Simulation summary

We ran MACE-MPA-0 (machine-learned potential) on Hg incorporated on the Ga sublattice (Hg_Ga) in Heusler FeCo2Ga (1 in 8) and found that its substitutional energy is 2.41 eV.

We ran r2SCAN meta-GGA on a (110) thin film of Co5Pt4 (about 11 Å thick ({100} on the underlying cubic axes), with Fe for the outermost Co) and found that its net spin moment is 1.40 μB/atom.

When Ru substituting for Te in TeO3 in R-3c (1 in 8) is calculated with DFT-LDA, the total magnetic moment per cell is 2 Bohr magnetons and the highest spin moment of any atom is 1.065 Bohr magnetons.

We ran MACE-MPA-0+D3(BJ) (machine-learned potential) on RbGeVCl6 in P312 and found that its E_f is -1.46 eV/atom.

When a two-dimensional structure of MnIrCl6 in C2 (1 layer) is calculated with r2SCAN+rVV10, the highest spin moment of any atom is 4.007 Bohr magnetons.

We ran DFT (PBEsol) on SnGe2SiO8 in P2/m and found that its harmonic average of the effective mass of holes over crystal directions is 1.413 m0, its arithmetic mean of the Voigt and Reuss shear moduli is 128.2 GPa, its polycrystalline Young's modulus (Hill) is 324.6 GPa, its frequency of the highest optical mode at Γ in the computed cell is 843.7 1/cm, its Poisson's ratio from the Hill-averaged bulk and shear moduli is 0.266 and its polycrystalline longitudinal sound velocity is 8.181 km s⁻¹.

We ran PET-OMat-S+D3(BJ) (machine-learned potential) on MgHfNi2Bi2 in I-42d and found that its lowest optical phonon frequency at Γ (imaginary shown as negative) is 74.38 1/cm.

Experimentally, Zn0.40Cd0.60Te (alloy, F-43m) has a band gap of 1.84 eV (film, 4.5 K, exciton photoluminescence plus binding energy). When Cd3Zn2Te5 in I-4m2 is calculated with r2SCANh+SOC, the calculated largest E_g near the Fermi energy is 1.529 eV and the calculated E_LUMO − E_HOMO is 1.529 eV.

When CuAgAu2Ga4O8 in C2/m is calculated with MACE-MPA-0 (machine-learned potential), the B_0 is 125 GPa.

When AlGa4N3As2 in P1 is calculated with DFT (PBEsol), the harmonic average of the effective mass of holes over crystal directions is 1.303 m0, the arithmetic mean of the Voigt and Reuss shear moduli is 67.47 GPa, the polycrystalline Young's modulus (Hill) is 170.8 GPa, the frequency of the highest optical mode at Γ in the computed cell is 639.8 1/cm, the E_mix (ref. Ga5N3As2 and Al5N3As2, both C2) is 11.41 meV/atom and the Poisson's ratio from the Hill-averaged bulk and shear moduli is 0.266.

We ran HSE06 hybrid DFT on Au incorporated on the Cu sublattice (Au_Cu) in Pd6CuAs in C2/m (1 in 4) and found that its substitutional energy is 1.13 eV.

When L12 TiPt3 is calculated with r2SCAN+SOC, the average DOS within approximately ±0.4 eV of the Fermi level is 0.649 states/eV per atom.

We ran DFT-LDA on a (001)-oriented surface of CrSbS3 (chromium antimony trisulfide) in Pnma (12.5 Å film) and found that its net spin moment is 0.60 μB/atom.

We ran MS0 on S incorporated on the C sublattice (S_C) in 211 MAX phase Ti2AlC (1 in 8) and found that its average DOS within approximately ±0.4 eV of the Fermi level is 0.410 states/eV per atom.

We ran HSE06 hybrid DFT on Sb incorporated on the Zr sublattice (Sb_Zr) (site 1 of 4) in Zr5Te6 in P-3m1 (1 in 15) and found that its average DOS within approximately ±0.4 eV of the Fermi level is 0.462 states/eV per atom.

When the LaNiRuGe2(100) surface in I-4m2 (6.1 Å film) is calculated with HISS, the calculated band-gap energy is 0.00 eV.

When the NbMnCoGa(110) surface in F-43m (4.2 Å film) is calculated with r2SCAN meta-GGA (remark: doubtful), the workfunction is 4.47 eV.

When MoCr3Rh4 in I4/mmm is calculated with DFT (PBEsol) (remark: not the ground state), the E_f is -0.08 eV/atom.

We ran DFT-LDA on the (11-20) surface of HgSnSe in P3m1 (4.1 Å film) and found that its VBM depth below vacuum is 5.02 eV.

When HfZr2N in C2/m is calculated with HSE06 hybrid DFT, the average DOS within approximately ±0.4 eV of the Fermi level is 0.376 states/eV per atom.

When Zn incorporated on the Pt sublattice (Zn_Pt) (4-fold site) in YPt4Ga2Al in R-3m (1 in 16) is calculated with r2SCAN meta-GGA, the unit-cell parameter a is 4.270 angstrom, the cell length c is 25.61 angstrom, the avg. dopant–NN distance (4 neighbors) is 2.552 angstrom and the relative change in volume per atom is -0.187 %.

When the Sr2Au2Bi(110) surface in Cmmm (9.0 Å film) is calculated with r2SCAN meta-GGA (remark: doubtful), the workfunction is 2.54 eV.

We ran r2SCAN meta-GGA on Pb incorporated on the In sublattice (Pb_In) in Sc4InAlN6 in Pmm2 (1 in 4) and found that its substitutional energy is 2.99 eV.

We ran DFT (PBEsol) on the (001) surface of Ti2Ge in P4/nmm (14.2 Å film) and found that its workfunction is 3.74 eV.

We ran r2SCAN meta-GGA on the KSrRhH6(110) surface in F-43m (5.4 Å film) and found that its VBM depth below vacuum is 5.02 eV.

In experiments on SrTiO3 (cubic perovskite, Pm-3m), the ionisation energy is 7.5 eV ((001) face, photoelectron spectroscopy). We ran HSE12s on a (010)-oriented surface of SrTiO3 (strontium titanate) in P2_1/m (7.7 Å film) and found that its VBM depth below vacuum is 6.48 eV.

We ran MS1 on Zr substituting for V in VSiSb in P4/nmm (1 in 8) and found that its average DOS within approximately ±0.4 eV of the Fermi level is 0.297 states/eV per atom.

In experiments on undoped AgInS2 (tetragonal chalcopyrite, I-42d), the band gap is 1.87 eV. We ran HSE06 hybrid DFT on Mo substituting for Ag in chalcopyrite AgInS2 in I-42d (1 in 8) (remark: doubtful: the moment doesn't fit the electron count, so bands are partly filled on this k-mesh) and found that its calculated largest E_g near the Fermi energy is 0.550 eV, its calculated E_LUMO − E_HOMO is 0.000 eV, its total magnetic moment per cell is 1.25 Bohr magnetons and its highest spin moment of any atom is 0.624 Bohr magnetons.

Measurements on EuC2 (C2/c) find a saturation moment per atom of 2.233 μB (ceramic, 2.5 K, vibrating sample magnetometry up to 14 T). When EuC2 (europium dicarbide) in I4/mmm is calculated with HSE06 hybrid DFT, the net spin moment is 2.30 μB/atom.

We ran r2SCAN meta-GGA on Zr2AgAl2 in P4/mbm and found that its atomic volume is 19.1 Å³ per atom.

We ran TM on the CsRbPdSe2(010) surface in Imm2 (7.6 Å film) and found that its VBM depth below vacuum is 3.68 eV.

We ran TM on Y incorporated on the Hf sublattice (Y_Hf) (10-fold site) in Hf3In4 in P4/mbm (1 in 12) and found that its average DOS within approximately ±0.4 eV of the Fermi level is 0.657 states/eV per atom.